Computed values

| compound | space group | system | theory | remark | result | experiment |
|---|---|---|---|---|---|---|
| BaAg2GeSSe3 | Cm | - | DFT (PBEsol) | - | reflectance at 589 nm 30.91 %; refractive index at 589 nm 3.344; extinction coefficient at 589 nm 0.698; refractive index at 193 nm 1.700; extinction coefficient at 193 nm 2.011 | - |
| FeS | P-6m2 | - | DFT (PBEsol) | not the ground state | volume 13 Å³ per atom | FeS (P-62c): volume 15.10 Å³/atom (diffraction) |
| MgSnAs2 | Cm | - | PBEsol+D3(BJ) | - | density of states within about 0.2 eV of the Fermi level 0.097 states/eV per atom | - |
| PbS | Cmcm | - | HSE06 hybrid DFT | - | onset of strong absorption (10 per μm) 2.249 eV; reflectance at 589 nm 39.12 %; refractive index at 589 nm 4.325; refractive index at 193 nm 1.209; extinction coefficient at 193 nm 2.091 | PbS (galena, Fm-3m): refractive index 4.3 (single crystal, absorbing crystal) |
| NiS₄W | P2/c | - | r2SCAN meta-GGA | - | mean distance from the S site to its 3 nearest neighbours 2.335 Å | - |
| CoInMn | I4mm | - | DFT-LDA | - | magnetic moment 1.4 μB per atom | - |
| GaHfNiPd | F4̄3m | - | rMS-RPBEl | - | formation energy -0.7 eV per atom | - |
| Al₂Ru₇ | P3̄m1 | - | PET-OMat-S (machine-learned potential) | - | formation energy 0.0 eV per atom | - |
| SnS | Imm2 | +1% uniaxial strain along [001] | rev-vdW-DF2 | - | volume 25 Å³ per atom | unstrained SnS (Pnma): volume 24.19 Å³/atom (diffraction) |
| SeZr₃ | Cmcm | +1.5% uniaxial strain along [010] | r2SCAN meta-GGA | - | density of states within about 0.2 eV of the Fermi level 0.591 states/eV per atom; energy relative to the unstrained cell 2.321 meV/atom; uniaxial stress, positive in tension 2.234 GPa | - |
| Ba3SrTi4O10 | I4/mmm | - | r2SCAN meta-GGA | - | elastic constant C13 49.04 GPa; elastic constant C33 119.4 GPa; elastic constant C44 75.19 GPa; largest spin moment on one atom 0.215 μB; Poisson's ratio (Hill average) 0.195; longitudinal speed of sound in a polycrystal 6.156 km/s | - |
| SrGeBr6 | Fm-3m | - | SOGGA | - | formation energy -1.0 eV per atom | - |
| Cu₂LaO₄Sc | P3̄m1 | - | DSH | - | calculated smallest direct gap 4.483 eV | - |
| InGa4N5 | Cm | at 3 GPa | DFT (PBEsol) | - | volume 12 Å³ per atom | - |
| InI | Fm-3m | - | DFT (PBEsol) | - | volume 39 Å³ per atom | InI (Cmcm): volume 37.35 Å³/atom (diffraction) |
| Au₂BiCu₂Sn | Cmcm | - | r2SCAN meta-GGA | - | lattice constant a 6.000 Å; lattice constant b 12.78 Å; lattice constant c 6.007 Å; density 12.24 g/cm³; mean distance to the nearest neighbour 2.692 Å | - |
| C₄Cl₃CoO₄Pb | R3 | - | HSE06+D3(BJ) | - | calculated smallest direct gap 3.507 eV; shear modulus (Hill average) 3.90 GPa; Young's modulus (Hill average) 10.13 GPa; elastic constant C11 13.80 GPa; elastic constant C12 6.54 GPa; elastic constant C13 3.92 GPa | - |
| BaSrTa2O6 | P4/mmm | - | r2SCAN meta-GGA | - | density of states within about 0.2 eV of the Fermi level 0.244 states/eV per atom | - |
| hexagonal La₂O₃ | P3̄m1 | +4.5% shear strain between [1-100] and [0001] | HSE06 hybrid DFT | - | calculated smallest direct gap 5.397 eV; energy relative to the unstrained cell 6.660 meV/atom; shear stress 2.904 GPa | La2O3 (C-form, Ia-3): optical gap 5.6 eV (film, onset of strong absorption, UV absorption edge) |
| Nb₂ReS₈W | Pmm2 | - | PBEsol+DMFT | - | largest lasting moment of a d shell in the paramagnet 0.197 μB; largest instantaneous moment of a d shell 1.690 μB; mass enhancement of the quasiparticles 1.102 | - |
| MgSe₄Y₂ | I4̄ | - | HSE06 hybrid DFT | - | density 3.662 g/cm³; mean distance to the nearest neighbour 2.628 Å; lattice constant a 6.052 Å; lattice constant c 12.83 Å; mean distance from the Y site to its 4 nearest neighbours 2.723 Å | - |
| C₃Mo₂NTi₂ | R3̄m | - | HSE06 hybrid DFT | without LO-TO splitting | highest zone-center phonon 724 cm⁻¹ | - |
| Mg2HfBiO6 | R3 | -1.2% biaxial strain in the (0001) plane | r2SCAN meta-GGA | - | density of states within about 0.2 eV of the Fermi level 0.482 states/eV per atom; energy relative to the unstrained cell 3.611 meV/atom; mean in-plane stress, positive in tension -3.854 GPa | - |
| WSeS | C2/m | C2/m order with 55% unlike pairs | rev-vdW-DF2 | - | volume 19 Å³ per atom | - |